First-principles data

We ran SevenNet-0 (machine-learned potential) on ZrSiO4 (Cmmm) and found that its volume per atom is 11 Å3/atom. Experiment gives ZrSiO4 (I41/amd) a volume of 10.97 Å³/atom (diffraction). When 19H-SiC (P3m1, no. 156) (+3% biaxial strain in the (0001) plane) is calculated with non-SCC DFTB (tight binding), the strain energy per atom is 25.74 meV per atom and the average in-plane stress (σxx + σyy)/2 (tensile > 0) is 11.16 GPa. When InAlSb2 (P-4m2, no. 115) is calculated with HSE06, the calculated bandgap energy is 1.0 eV. When LaScNb2O8 (I-4, no. 82) is calculated with RPBE (remark: doubtful), the effective mass of electrons is 2.10 m0. When Ta5MoC3N3 (P3m1, no. 156) (-2% uniaxial strain along [11-20]) is calculated with revPBE, the mean density of states in a window of roughly ±0.4 eV centred on EF is 0.337 states/eV per atom. We ran PBEsol on In2BN3 (Cmc21, no. 36) and found that its effective mass of electrons is 0.17 m0. When SnZr2N4 (Imma, no. 74) is calculated with PET-MAD-S 1.6 (machine-learned potential), the bulk modulus B is 210 GPa. When B4N3P (P3m1, no. 156) is calculated with PET-OMat-S (machine-learned potential), the stiffness matrix element C44 is 217.8 GPa.